Simulation summary

- ordered Cd0.5Zn0.5S0.5Se0.5 (P3m1, #156), +2% biaxial strain parallel to (0001): PBEsol+U calculated bandgap energy 0.73 eV [measured: Cd0.5Zn0.5S0.5Se0.5 (wurtzite, P63mc): band gap = 2.45 eV (film, 300 K, optical transmission)]
- ordered ZrMoSi1.5Ge0.5 (Pm, #6): PBE density of electronic states g(E) within roughly 0.2 eV on either side of the Fermi level 0.760 states/eV per atom
- AuPd (R-3m, #166), +1% (0001) biaxial strain, out-of-plane dimension fixed: PBEsol density of electronic states g(E) within roughly 0.2 eV on either side of the Fermi level 0.661 states/eV per atom, ⟨vF⟩ 5.032 10⁵ m/s, strain energy 3.895 meV atom⁻¹, direction-averaged in-plane stress σip (positive for tension) 3.891 GPa
- ordered ZnTe0.5S0.25Se0.25 (Amm2, #38), under 2 GPa: PBEsol average volume per atom 23.5 Å³ per atom
- TaTi2C2N (P-3m1): TPSS calculated bandgap energy 0.00 eV
- CsSi (I41/acd, #142), +1.5% biaxial strain parallel to (100): PBEsol lattice constant c 18.49 Å, mass density 3.683 g/cm3, avg. NN distance rNN 3.057 Å, minimum first-shell coordination distance d_min of Si 2.426 Å, longest Si bond length in the first coordination shell 2.438 Å, strain component in the direction normal to (100) -1.222 %
- HfSiC2 (P63mc, #186): r²SCAN K0 173 GPa
- AuScGe (P63mc, #186), under 15 GPa: PET-MAD-S 1.6 (machine-learned potential) average volume per atom 16.6 Å³ per atom [measured: AuScGe (P63mc) at ambient pressure: volume = 18.34 Å³/atom (diffraction)]
- Ta2Si4C5 (R-3m): rev-vdW-DF2 (remark: doubtful: it includes the strain energy of another functional's geometry) E_f -0.05 eV atom⁻¹
- Ni5Co3B4 (Amm2, #38): PBE (remark: doubtful) total magnetic moment per atom 0.21 μ_B/atom
- ordered GeS0.25Se0.5Te0.25 (Pm, #6), uniaxial strain ε = +4.5% along [010]: rev-vdW-DF2 average electron effective mass 0.22 mₑ
- ZrSSe, sheet, ε_biax = +1% in plane: HSE06@PBE calculated minimum direct band gap 2.350 eV
- BiWI (P-6m2, #187): rev-vdW-DF2 mass density 11.29 g/cm3, avg. NN distance rNN 2.867 Å, lattice parameter a 3.390 Å, lattice constant c 15.36 Å, mean distance between the bismuth site and the 3 closest atoms 2.903 Å
- ordered W0.25Mo0.75Se0.25Te1.75 (P3m1, #156), +0.75% biaxial strain parallel to (0001): PBE0@PBE calculated minimum direct band gap 1.833 eV
- CuAu-I Ga0.5Al0.5As, -1% biaxial strain parallel to (001): rSCAN calculated minimum direct band gap 1.561 eV
- GaAlNBi (Pmm2): PBEsol minimum optical phonon frequency ω_min at the Γ point (imaginary modes negative) 68.79 cm^-1